Calculations on LaGdB$_{8}$C$_{4}$ (I4/mmm) with DFT-LDA yield an average volume per atom of 9.0 Å³/atom.
Calculations on Sr$_{2}$HfSnO$_{6}$ (Fm$\bar{3}$m) with DFT-LDA yield an average volume per atom of 13.3 Å³/atom.
Calculations on InGa$_{2}$As$_{3}$ (P6$_{3}$mc) with GFN1-xTB (tight binding) yield an average volume per atom of 24.5 Å³/atom.
With DFT-LDA, we obtain for TaMo$_{3}$ (Cmmm) an average volume per atom of 15.5 Å³/atom.
With PBE+D3(BJ), we obtain for AuVO$_{2}$ (R$\bar{3}$m) (+1.5% uniaxial strain along [0001]) an average volume per atom of 13.5 Å³/atom.
Calculations on VCl$_{2}$ (C2/m) (+0.75% biaxial strain in the (001) plane) with PBE+D3(BJ) yield an average volume per atom of 20.3 Å³/atom.
Calculations on InCl (Cmcm) (+2.4% uniaxial strain along [010]) with DFT (PBEsol) yield an average volume per atom of 27.9 Å³/atom. As measured, unstrained InCl (P213) has a volume of 29.56 Å³/atom (diffraction).
Calculations on Sc2Sb2Se3Te3 (Cm) (at 4.5 GPa) with MACE-MPA-0+D3(BJ) (machine-learned potential) yield an average volume per atom of 25.0 Å³/atom.
With DFT (PBEsol), we obtain for Heusler TiCo2Sn (Fm-3m) (+1% uniaxial strain along [110]) an average volume per atom of 13.6 Å³/atom. In experiments on unstrained TiCo2Sn (Fm-3m), the volume is 13.91 Å³/atom (diffraction).
With SevenNet-l3i5+D3(BJ) (machine-learned potential), we obtain for InGaPAs (Pmm2) an average volume per atom of 24.1 Å³/atom.
Calculations on monoclinic Co$_{3}$Se$_{4}$ with DFT (PBEsol) yield an average volume per atom of 15.3 Å³/atom. Experimentally, Co3Se4 (C2/m) has a volume of 16.40 Å³/atom (diffraction).
With PW91, we obtain for ordered W$_{0.5}$Mo$_{0.5}$O$_{3}$ (P2$_{1}$) (-1.5% uniaxial strain along [010]) an average volume per atom of 14.1 Å³/atom.